1. GaAlN2 (space group P4/mmm), -1% uniaxial strain along [001]: PBEsol energy relative to the unstrained structure 0.858 meV per atom, uniaxial stress (tension positive) -3.051 GPa
2. InBPSb (space group R3m), -1.5% biaxial strain in the (0001) plane: PET-OMat-S (machine-learned potential) energy relative to the unstrained structure 4.671 meV per atom, average in-plane normal stress (+ tensile, − compressive) -2.309 GPa
3. aluminum nitride AlN, -1% biaxial strain in the (0001) plane: PBEsol+D3 harmonic mean of the directional hole effective masses 0.658 m_0
4. strontium beryllium nitride SrBe2N2 (space group I4/mcm, tetragonal): LAK calculated energy band gap 2.49 eV
5. gallium phosphide GaP, +1.5% biaxial strain in the (001) plane, other dimensions held: GFN1-xTB (tight binding) energy relative to the unstrained structure 4.749 meV per atom, average in-plane normal stress (+ tensile, − compressive) 2.171 GPa
6. antifluorite Mg2Sn (space group Fm-3m): WC density of electronic states g(E) within roughly 0.2 eV on either side of the Fermi level 0.075 states/eV per atom
7. hexagonal K3Sb: PBEsol (remark: without LO-TO splitting) ω_max(Γ) 132 cm⁻¹
8. Rb2NaInF6 (space group Fm-3m): PBEsol volume per atom 16.3 Å3/atom
9. PbZnSe2 (space group P-4m2), on the lattice of CdZnSe2: PBEsol ⟨d_NN⟩ 2.451 Å, ⟨d⟩ from the Pb site to its 4 NNs 2.766 Å
10. ScAlGaN3 (space group P3m1): PBEsol orientationally averaged refractive index in the long-wavelength limit 2.831
11. w-BN (space group P63mc, hexagonal), at 6 GPa: non-SCC DFTB (tight binding) volume per atom 6.2 Å3/atom [expt.: BN (F-43m) at ambient pressure: volume = 5.91 Å³/atom (diffraction)]
12. AlB2-type TaB2 (space group P6/mmm): PBEsol ρ × λ (directional average) 5.703 10⁻¹⁶ Ω m², (ρλ)_ab 5.777 10⁻¹⁶ Ω m², bulk resistivity × MFP, c direction 5.559 10⁻¹⁶ Ω m², Hill-averaged Poisson ratio 0.224, longitudinal wave speed c_L in a polycrystal 6.989 km/s, polycrystalline shear wave velocity 4.168 km/s
13. titanium tantalum germanide TiTaGe2 (space group P4/mmm, tetragonal): r2SCAN c13 48.23 GPa, c33 331.9 GPa, c44 33.73 GPa, direction-averaged ω_p 4.324 eV, ω_p (basal plane) 4.232 eV, unscreened plasma frequency along c 4.502 eV
14. CaZn5 intermetallic (space group P6/mmm, hexagonal), on the lattice of CaCu5: r2SCAN bulk resistivity × MFP, c direction 10.51 10⁻¹⁶ Ω m²
15. niobium tantalum carbide NbTaC2 (space group P4/nmm, tetragonal), on the lattice of HfTaC2: r2SCAN density of electronic states g(E) within roughly 0.2 eV on either side of the Fermi level 0.355 states/eV per atom
16. MoCo2Ag intermetallic (space group P4/mmm, tetragonal): MACE-MPA-0 (machine-learned potential) volume per atom 13.5 Å3/atom